{"formula": "CsCl-type AgBr", "xc": "vdW-DF-C09", "average volume per atom [Å³/atom]": 21.1, "experiment": "AgBr (Fm-3m): volume = 24.07 Å³/atom (diffraction)"}
{"formula": "GeBi2Te4", "sg": "I-4m2", "xc": "LDA", "average volume per atom [Å³/atom]": 31.8, "experiment": "GeBi2Te4 (R-3m): volume = 29.61 Å³/atom (diffraction)"}
{"formula": "SnSi11", "sg": "R3", "case": "+1.5% biaxial strain in the (0001) plane", "xc": "LDA", "average volume per atom [Å³/atom]": 21.1}
{"formula": "tetragonal Ge5SiN8", "sg": "I-4", "case": "(001)-plane biaxial strain: -1.5%", "xc": "MACE-MPA-0+D3(BJ) (machine-learned potential)", "average volume per atom [Å³/atom]": 11.1}
{"formula": "monoclinic Cu3InO2", "sg": "P2", "case": "(001)-plane biaxial strain: +3.6%", "xc": "LDA", "average volume per atom [Å³/atom]": 14.6}
{"formula": "orthorhombic HCrO2", "sg": "Cmcm", "xc": "PET-OMat-S (machine-learned potential)", "average volume per atom [Å³/atom]": 8.8, "experiment": "HCrO2 (Pmn21): volume = 7.70 Å³/atom (diffraction)"}
{"formula": "tetragonal Hf2SrBaO6", "sg": "P4/mmm", "xc": "SevenNet-l3i5 (machine-learned potential)", "average volume per atom [Å³/atom]": 14.5}
{"formula": "GaAl3O6", "sg": "R3", "case": "-0.75% biaxial strain in the (0001) plane", "xc": "LDA", "average volume per atom [Å³/atom]": 8.5}
{"formula": "rhombohedral BiYTeSe", "sg": "R3m", "xc": "LDA", "average volume per atom [Å³/atom]": 28.8}
{"formula": "luzonite-type GaIn3As4", "sg": "P-43m", "xc": "PBEsol", "average volume per atom [Å³/atom]": 26.8}
{"formula": "tetragonal GaAl3Se4", "sg": "I422", "case": "pressure: 3 GPa", "xc": "PBEsol", "average volume per atom [Å³/atom]": 20.6}
{"formula": "C54 TiSi2", "sg": "Fddd", "case": "+1.2% uniaxial strain along [100]", "xc": "LDA", "average volume per atom [Å³/atom]": 13.7, "experiment": "unstrained TiSi2 (Fddd): volume = 14.14 Å³/atom (diffraction)"}
{"formula": "Mn2SiB", "sg": "Pmn21", "xc": "MACE-MPA-0 (machine-learned potential)", "average volume per atom [Å³/atom]": 10.1}
{"formula": "tetragonal TiSi3O8", "sg": "P-4m2", "case": "-1% [001] uniaxial strain", "xc": "PET-OMat-S (machine-learned potential)", "average volume per atom [Å³/atom]": 19.0}
{"formula": "FeCo2Ni", "sg": "P4/mmm", "xc": "PET-OMat-S (machine-learned potential)", "average volume per atom [Å³/atom]": 11.0}
{"formula": "tetragonal Nb2ScKO6", "sg": "P4/mmm", "xc": "PBE", "average volume per atom [Å³/atom]": 12.8}
{"formula": "tetragonal Al2NiRh", "sg": "P4/mmm", "case": "+2.4% [001] uniaxial strain", "xc": "PBEsol", "average volume per atom [Å³/atom]": 12.5}
{"formula": "orthorhombic Ga2InP2Sb", "sg": "Imm2", "xc": "PBE", "average volume per atom [Å³/atom]": 25.6}
{"formula": "hexagonal Mg2AsTe2", "sg": "P63/mmc", "case": "pressure: 1.5 GPa", "xc": "PBEsol", "average volume per atom [Å³/atom]": 23.8}
{"formula": "low clinoenstatite MgSiO3", "xc": "PBEsol", "average volume per atom [Å³/atom]": 10.4, "experiment": "volume = 10.41 Å³/atom (diffraction)"}
{"formula": "monoclinic PtVHf2Si4", "sg": "Pm", "case": "-1% [100] uniaxial strain", "xc": "PBEsol", "average volume per atom [Å³/atom]": 15.7}
{"formula": "Ti2B", "sg": "Fd-3m", "xc": "LDA", "average volume per atom [Å³/atom]": 13.7}
{"formula": "trigonal MoWN2", "sg": "P-3m1", "case": "+3% [0001] uniaxial strain", "xc": "PBE", "average volume per atom [Å³/atom]": 10.3}
{"formula": "tetragonal PbAgNiFe", "sg": "P4mm", "xc": "PET-OMat-S (machine-learned potential)", "average volume per atom [Å³/atom]": 16.8}
{"formula": "galena (PbS)", "xc": "rev-vdW-DF2", "average volume per atom [Å³/atom]": 26.6, "experiment": "volume = 25.86 Å³/atom (120 K, diffraction)"}
{"formula": "Hf3SiO8", "sg": "P2/m", "case": "at 4 GPa", "xc": "SevenNet-0 (machine-learned potential)", "average volume per atom [Å³/atom]": 11.3}
{"formula": "HfZr2CN2", "sg": "P3m1", "case": "at 2 GPa", "xc": "MACE-MPA-0 (machine-learned potential)", "average volume per atom [Å³/atom]": 12.2}
{"formula": "monoclinic NbTaNa2P4", "sg": "C2/m", "xc": "PET-OMat-S (machine-learned potential)", "average volume per atom [Å³/atom]": 19.5}
{"formula": "hcp Re", "sg": "P63/mmc", "case": "pressure: 5 GPa", "xc": "PET-OMAD-S (machine-learned potential)", "average volume per atom [Å³/atom]": 14.3, "experiment": "Re (P63/mmc) at ambient pressure: volume = 14.71 Å³/atom (diffraction)"}
{"formula": "Si2CGe", "sg": "P3m1", "case": "-2.25% uniaxial strain along [0001]", "xc": "r²SCAN", "average volume per atom [Å³/atom]": 15.0}
{"formula": "orthorhombic Sc2YN3", "sg": "Cmcm", "xc": "MACE-MPA-0 (machine-learned potential)", "average volume per atom [Å³/atom]": 12.7}
{"formula": "monoclinic Si2GeO6", "sg": "C2", "xc": "rigid-ion Morse (force field)", "average volume per atom [Å³/atom]": 13.7}